Ta₂WMoSe₈ in P3m1, trigonal by LDA (remark: doubtful: it includes the strain energy of another functional's geometry) -> formation energy -0.7 eV atom⁻¹
Sb₂AlP₂As in P-3m1, trigonal by PET-OMAD-S (machine-learned potential) -> bulk modulus 83 GPa
MgZn₇S₄Se₄ in P3m1, trigonal by PBEsol -> reciprocal of the direction-averaged inverse hole effective mass 0.427 m0, Hill-averaged shear modulus G_H 28.31 GPa, polycrystalline Young's modulus (Hill) 74.59 GPa, elastic constant C11 108.8 GPa, elastic constant C12 51.72 GPa
In₇As₂Bi₅ in R3m, rhombohedral by PET-MAD-S 1.6 (machine-learned potential) -> formation energy -0.1 eV atom⁻¹
YBaCuFeO₅ in P4mm, tetragonal, ε_[001] = +1%, uniaxial by r2SCAN (remark: not the ground state) -> atomic volume 13 Å3/atom
CuAu-ordered GaAlN₂, at p = 4 GPa by HSE06@PBE -> calculated lowest direct band-gap energy E_dir 4.357 eV
Zr₃GeO₈ in I-42m, tetragonal, shear strain of +1.5% between the [001] and [110] directions by PBEsol -> total (electronic + ionic) dielectric constant 24
Mg₂TiCu in I4/mmm, tetragonal by PBEsol -> elastic constant C33 93.67 GPa, elastic constant C44 65.27 GPa, Voigt-Reuss-Hill Poisson ratio ν_VRH 0.246, isotropic aggregate V_P 5.776 km s⁻¹, polycrystalline transverse sound velocity 3.350 km s⁻¹, Θ_D (elastic) 428.7 K
MnGa in Pm-3m, cubic by PBEsol -> atomic volume 12 Å3/atom
calcium trisulfide in Aea2, orthorhombic, at the lattice parameters of SrS₃ by DD-RSH-CAM -> calculated lowest direct band-gap energy E_dir 2.742 eV
NbVO₅ in Pmn2₁, orthorhombic by OFR2 -> reciprocal of the direction-averaged inverse hole effective mass 2.202 m0
Ga₃AlN₂P₂ in Cm, monoclinic, ε_[010] = +1.5%, uniaxial by AM05 -> atomic volume 16 Å3/atom
hexagonal Gd2O3 in P-3m1, +1.12% shear strain between [1-100] and [0001] by rigid-ion Morse (force field) (remark: without LO-TO splitting) -> highest Γ-point phonon frequency 497 cm⁻¹ [experiment: unstrained Gd2O3 (Ia-3): highest zone-centre phonon 569 cm⁻¹ (powder, Raman)]
Na₂GaAlO₄ in I-4, tetragonal by RPA@r2SCAN -> formation energy -2.5 eV atom⁻¹
NaLuTe₂ in R-3m, rhombohedral by r2SCAN+D3(BJ) (remark: doubtful: it includes the strain energy of another functional's geometry) -> formation energy -1.5 eV atom⁻¹
Sc₃AsS₂ in Immm, orthorhombic by HSEsol -> wavenumber of the lowest-lying optical phonon at the Brillouin zone centre (negative if imaginary) 126.2 cm⁻¹